DFT results

## CaMgHfZrN4 (#10)
LDA results
energy of formation: -1.84 eV per atom

## Ti2Nb2CN3 (#44)
HSE12+SOC results
calculated band gap: 0.00 eV

## IrPSe (#31)
MS2 results
calculated smallest direct gap: 1.673 eV

## Ba2CrSbO6 (#225), -0.75% biaxial strain in the (111) plane
PBEsol results
remark: without LO-TO splitting
top optical phonon: 702 cm⁻¹

## InGa3TeSe2S (#8)
rVV10 results
calculated band gap: 0.33 eV

## CaSc2Te3 (#164)
LDA results
energy of formation: -1.37 eV per atom

## Y3Ru2In (P4/mmm), -2% biaxial strain in the (110) plane
PBEsol results
remark: without LO-TO splitting
top optical phonon: 224 cm⁻¹

## AgZn2I5 (P1)
r2SCAN results
lattice constant a: 6.825 Å
lattice constant b: 7.161 Å
lattice constant c: 7.819 Å
density: 4.721 g/cm³
mean distance to the nearest neighbour: 2.617 Å
shortest distance from I to its first shell of neighbours: 2.550 Å

## In3As2 (#166)
PBEsol results
lowest optical phonon at the zone centre (negative if imaginary): 62.62 cm⁻¹

## Hf3TiO8 (#12), on the lattice of Hf3ZrO8
PET-OMat-S (machine-learned potential) results
lowest optical phonon at the zone centre (negative if imaginary): -118.5 cm⁻¹

## O1-NiO2 (#164)
DD-PBE0 results
calculated band gap: 2.20 eV

## RbScZnBrCl5 (P1)
r2SCAN results
remark: doubtful
hole mass (harmonic mean over directions): 4.460 m_e

## Zn2LaPtGa (I4mm)
PBEsol results
bulk modulus: 98 GPa

## Sc2AgIn (#225)
BEEF-vdW results
volume: 21.9 Å³ per atom

## Ru7Ir (#187)
HSE06 results
density of states within about 0.2 eV of the Fermi level: 0.604 states/eV per atom

## Sc2SnSe5 (#2)
rVV10 results
energy of formation: -1.02 eV per atom

## beta′-TiCu4
PET-OMat-S (machine-learned potential) results
lowest optical phonon at the zone centre (negative if imaginary): 152.9 cm⁻¹

## InTe-II, -2.4% biaxial strain in the (111) plane
MACE-MPA-0 (machine-learned potential) results
lowest optical phonon at the zone centre (negative if imaginary): 72.62 cm⁻¹

## MgBe2ZnS4 (#111), -1% biaxial strain in the (001) plane
GW (G₀W₀@HSE06) results
calculated band gap: 4.86 eV

## Ta4NiPd5 (#65)
PBEsol results
bulk modulus: 216 GPa

## BaW2S6 (#12)
PBEsol results
lowest optical phonon at the zone centre (negative if imaginary): 19.05 cm⁻¹

## Na2PtI2Br4 (#2)
HSE06+D3(BJ) results
energy of formation: -1.12 eV per atom

## KLi6BiO6 (#166)
PBEsol results
lowest optical phonon at the zone centre (negative if imaginary): 78.78 cm⁻¹
mean lattice thermal conductivity at 300 K: 6.064 W/(m K)
lattice thermal conductivity across the c axis at 300 K: 6.153 W/(m K)
lattice thermal conductivity along the c axis at 300 K: 5.888 W/(m K)
mean lattice thermal conductivity at 300 K with a single isotope of each element: 6.137 W/(m K)

## BaSr3Sn2S8 (#5)
MACE-MPA-0 (machine-learned potential) results
bulk modulus: 30 GPa

## VHfWC3 (P-3m1)
PBEsol results
elastic constant C33: 563.6 GPa
elastic constant C44: 247.5 GPa
Poisson's ratio (Hill average): 0.222
longitudinal speed of sound in a polycrystal: 7.073 km/s
transverse speed of sound in a polycrystal: 4.228 km/s
elastic Debye temperature: 639.5 K

## ZnS (#156), -1.5% biaxial strain in the (10-10) plane, other dimensions held
HSE06 results
lowest optical phonon at the zone centre (negative if imaginary): 32.84 cm⁻¹

## MgCdZn2Se4 (#25)
HSE06 results
calculated smallest direct gap: 2.318 eV

## Zr3S4Te2 (P3m1), -1% biaxial strain in the (0001) plane
r2SCAN+D3(BJ) results
lattice constant a: 3.725 Å
lattice constant c: 18.69 Å
density: 4.858 g/cm³
mean distance to the nearest neighbour: 2.629 Å
shortest distance from Te to its first shell of neighbours: 2.897 Å
longest distance from Te to its first shell of neighbours: 2.899 Å

## PtAl (#12)
PBEsol results
resistivity at 300 K: 11.0 μΩ cm
measured: PtAl (cubic chiral B20 (FeSi type), P213): resistivity = 51 μΩ cm (single crystal, 300 K, electrical transport)

## AlGeTe3 (#162)
r2SCAN+rVV10 results
hole mass (harmonic mean over directions): 0.320 m_e

## HfIr2Cu (#123)
MACE-MPA-0 (machine-learned potential) results
elastic constant C44: 133.8 GPa
Poisson's ratio (Hill average): 0.298
longitudinal speed of sound in a polycrystal: 4.841 km/s
transverse speed of sound in a polycrystal: 2.599 km/s
elastic Debye temperature: 350.0 K

## InPO4 (#141)
r2SCAN+rVV10 results
hole mass (harmonic mean over directions): 4.617 m_e